Calculated properties

r2SCAN predicts that Ba4OP2 (Cmce) (+1% biaxial strain in the (001) plane) has a lattice constant a of 7.242 Å, a lattice parameter b of 16.79 Å, a length of lattice vector c of 7.415 Å, a crystallographic density Dx of 4.620 g/cm³, a mean distance to the closest neighbouring atom of 2.890 Å and a minimum first-shell distance around O of 2.607 Å.
rVV10 gives iodine bromide (Cmcm) (remark: doubtful: it relaxed to a cell whose proportions differ from the given one's by over 8%) a V/N of 36.6 Å^3/atom.
HSE06 predicts that Ca2IInO6 (R3) has a formation energy of -1.53 eV atom⁻¹.
PBEsol gives LaAuZnGa2 (I-4m2) a V/N of 19.6 Å^3/atom.
SCAN+rVV10 gives Sr2SnPbSi (Pm) (+1.2% biaxial strain in the (010) plane) a calculated electronic band gap of 0.00 eV.
MACE-MPA-0 (machine-learned potential) predicts that CaIn2O6Sn (R3) (-0.75% biaxial strain in the (10-10) plane) has a strain energy per atom of 0.996 meV/atom and a mean in-plane stress σ∥ (positive = tensile) of -1.582 GPa.
r²SCAN-L predicts that AlAsC2Hf4 (P-6m2) has a density of states within about 0.2 eV of the Fermi energy of 0.411 states/eV per atom.
PET-OMAD-S (machine-learned potential) gives In2P2Sr (R-3m) a V/N of 25.7 Å^3/atom. Experiment gives In2P2Sr (P63/mmc) a volume of 25.86 Å³/atom (90 K, diffraction).
rev-vdW-DF2 gives Bi2LaPd (P4/nmm) a formation energy of -0.75 eV atom⁻¹.
HSE06 predicts that epsilon-Ag3Sn (+1.5% uniaxial strain along [010]) has a density of states within about 0.2 eV of the Fermi energy of 0.209 states/eV per atom, a strain energy per atom of 1.054 meV/atom and a uniaxial normal stress (compression negative) of 1.174 GPa.
SG4 predicts that BaCaGe6Ir2 (Amm2) (at 3 GPa) has a density of states within about 0.2 eV of the Fermi energy of 0.360 states/eV per atom.
HISS+SOC predicts that dimolybdenum nitride (Pnnm) has a density of states within about 0.2 eV of the Fermi energy of 0.468 states/eV per atom.